{"formula": "Nb5VIn2", "sg": "I4/mmm", "xc": "r²SCAN", "lowest q = 0 optical phonon frequency ν_opt (minus sign if imaginary) [cm-1]": 84.64}
{"formula": "B4N3As", "sg": "P3m1", "case": "-1.2% biaxial strain in the (0001) plane", "xc": "PBEsol", "atomic volume [A^3/atom]": 7.3}
{"formula": "magnesium silicon nitride (MgSiN2)", "sg": "P3m1", "xc": "r²SCAN", "modulus of rigidity (Hill average) [GPa]": 91.99, "Hill Young's modulus E_H [GPa]": 232.9, "C11 [GPa]": 320.6, "C12 [GPa]": 113.6, "C13 [GPa]": 70.77, "experiment": "MgSiN2 (Pna21): shear modulus 113 GPa (powder), Young's modulus 281 GPa (ceramic)"}
{"formula": "LaIrRh", "sg": "Imma", "xc": "BLYP", "remark": "doubtful: it includes the strain energy of another functional's geometry", "formation enthalpy [eV per atom]": -0.74}
{"formula": "Co2Si2Ge", "sg": "P-3m1", "xc": "HSE06", "electronic DOS in a window of about ±0.2 eV centered on the Fermi energy [states/eV per atom]": 0.245}
{"formula": "ordered Mg0.2Cd0.8O", "sg": "I-4", "case": "uniaxial [001] strain of -2.25%", "xc": "PBEsol0+SOC", "calculated energy gap [eV]": 2.23}
{"formula": "GaAl3AsSb3", "sg": "P3m1", "case": "uniaxial [0001] strain of +1.2%", "xc": "HSE06", "calculated energy gap [eV]": 0.27}
{"formula": "LaMgNi2Ga2", "sg": "P-3m1", "case": "under an applied pressure of 3 GPa", "xc": "PBEsol", "lowest q = 0 optical phonon frequency ν_opt (minus sign if imaginary) [cm-1]": 86.42}